First-principles data

tetragonal CsAgCl2 / r²SCAN / volume 31.6 Å³ per atom [measured: CsAgCl2 (Cmcm): volume = 29.84 Å³/atom (diffraction)]
MgZrGe (I4/mmm) / PBE / volume 19.2 Å³ per atom